First-principles data

GGA-PBEsol run on Ga3PAs2 in Imm2, (100) surface, 5.9 Å film finished: calculated smallest direct gap = 0.739 eV
vdW-DF-cx run on aluminum nitride, film, in (112̄0) orientation,, thickness of about 8 Å, with substitution of the outermost Al by Sc finished: calculated smallest direct gap = 2.325 eV
HSE06@PBE run on ZrSSe in P3m1 finished: calculated smallest direct gap = 2.273 eV
rev-vdW-DF2 run on SrBiS₂F in P4/nmm, two-dimensional (2D) nanosheet, layer count 2 finished: calculated smallest direct gap = 0.699 eV [experimental value: SrBiS2F (P4/nmm): optical gap 1.07 eV (at an unstated temperature, by optical absorption, on a powder)]
r²SCAN run on GeSi₂N₄ in P2₁/m finished: calculated smallest direct gap = 4.276 eV
WC run on beta-Ge3N4 in P63/m, (0001) surface, 4.7 Å film finished: calculated smallest direct gap = 0.297 eV
HSE run on NbS₂Cl₂ in C2/m, two-dimensional (2D) nanosheet, layer count 2 (remark: doubtful: the step to a band edge, which was taken from another method's bands, may not hold here) finished: calculated smallest direct gap = 2.517 eV
r²SCAN run on TiSiC₂(112̄0) slab in P3m1, film 9.7 angstroms in thickness finished: calculated smallest direct gap = 1.165 eV
GGA-PBE run on rutile-type silica(100) slab, film 12.6 angstroms in thickness finished: calculated smallest direct gap = 4.715 eV [experimental value: bulk SiO2 (P42/mnm): optical gap 8.75 eV (single crystal, 290 K, optical absorption threshold)]
r²SCAN run on CdSn₂O₃(100) slab in C2/m, film 4.6 angstroms in thickness finished: calculated smallest direct gap = 1.099 eV
HSE06@PBE run on schiavinatoite (BNbO₄), (110) face, film 8.7 angstroms in thickness finished: calculated smallest direct gap = 4.862 eV
GGA-PBEsol run on α-lithium nitride(101̄0) slab, film 18.8 angstroms in thickness (remark: doubtful: the cell may not be fully relaxed) finished: calculated smallest direct gap = 1.129 eV
HSE06@PBE run on gallium phosphate(110) slab in C222₁, film 9.9 angstroms in thickness finished: calculated smallest direct gap = 5.832 eV [experimental value: bulk GaPO4 (P3121): band gap 7.1 eV]
HSE06@PBE run on InAlP2 in P-4m2, (100) surface, 10.0 Å film finished: calculated smallest direct gap = 2.094 eV [experimental value: Al0.5In0.5P (alloy, F-43m): smallest direct gap 2.61 eV (film, 6e+17 carriers per cm³, p-type cladding layer in laser structure, photoreflectance)]
HSE06@PBE run on ilmenite-type ZnSnO3 in R-3 finished: calculated smallest direct gap = 3.095 eV [experimental value: optical gap 3.7 eV (at an unstated temperature, by optical absorption)]
GGA-PBEsol run on cubic cadmium telluride in F4̄3m finished: calculated smallest direct gap = 0.738 eV [experimental value: band gap 1.56 eV (bulk)]